Computed values

Compound; Space group; Case; Method; Calculated band gap [eV]; experiment
NiSi; Pmmn; +1.12% shear strain between [001] and [010]; GGA-PBEsol; 0.00; unstrained NiSi (Pnma): band gap 0 eV (a metal, no gap)
C₁₂H₈AgN₅O₃; No. 5; -; vdW-DF; 1.60; -
HgScAlSe₂Te₂; No. 5; -; GW (G₀W₀@HSE06); 2.03; -
TiMn₂B₄; No. 71; -; PBEsol+DMFT; 0.00; -